First-principles data

formula; space group; case; functional; remark; result; experimental value
ordered VS1.5Se0.5; -; two-dimensional (2D) nanosheet, +4% biaxial strain in its plane; DFT-LDA; -; "N(E) within ~0.2 eV of EF 0.693 states/eV per atom; spin polarisation of the electronic states near the Fermi level -48.54 %; largest atomic spin magnetic moment 0.636 μ_B"; -
ordered In0.25Ga0.25Al0.5P; P3m1, No. 156; +3% biaxial strain in the (0001) plane; DFT-LDA; -; average volume per atom 22.3 Å³/atom; -
In3PAsSb; P3m1; -; DFT (PBEsol); doubtful; "Voigt–Reuss–Hill shear modulus 21.31 GPa; E_VRH 56.33 GPa; stiffness matrix element C11 82.31 GPa; stiffness matrix element C12 43.15 GPa; stiffness matrix element C13 30.69 GPa; stiffness matrix element C33 100.1 GPa"; -
indium monosulfide; Fm-3m, No. 225; -; r2SCAN meta-GGA; -; "N(E) within ~0.2 eV of EF 0.468 states/eV per atom; average vF 7.939 10⁵ m/s"; -
HgZnTe2; R3m; -; r2SCAN0; -; calculated minimum direct energy gap 1.454 eV; -
monoclinic potassium hexabromostannate; -; -1.5% biaxial strain in the (001) plane; SevenNet-l3i5 (machine-learned potential); -; "strain-induced change in total energy 0.297 meV/atom; ⟨σ∥⟩ (tension positive) -0.086 GPa"; -
delafossite LaCuO2; R-3m; -; r2SCAN meta-GGA; -; average volume per atom 18.1 Å³/atom; volume 18.10 Å³/atom (diffraction)
elemental silver; -; -; DFT (PBE); -; "VRH Poisson's ratio 0.364; polycrystalline longitudinal sound velocity 3.593 km s⁻¹; transverse elastic wave velocity in the polycrystal 1.661 km s⁻¹; ΘD (elastic) 213.1 K"; Poisson's ratio 0.37 (fcc, 298 K), longitudinal speed of sound 3650 m/s (298 K), transverse speed of sound 1600 m/s, Debye temperature 226 K (from elastic constants, T to 0 K)